crystal & space group & experiment & method & remark & result \\
\hline
Bi2S3 & R-3c & Bi2S3 (Pnma): volume 24.91 Å³/atom (diffraction) & PBEsol & - & volume 27.2 Å³/atom \\
Hf$_2$GaC & R3m & - & PBEsol & - & volume 15.9 Å³/atom \\
Ag$_2$HgSnSe$_2$S$_2$ & C2 & - & PBEsol+D3 & doubtful: it includes the strain energy of another functional's geometry & energy of mixing from Ag2HgSnS4 and Ag2HgSnSe4 in the I-42m structure -1.128 meV/atom \\
Ba$_2$ZnSi & Amm2 & - & PBEsol & - & calculated band gap 0.00 eV \\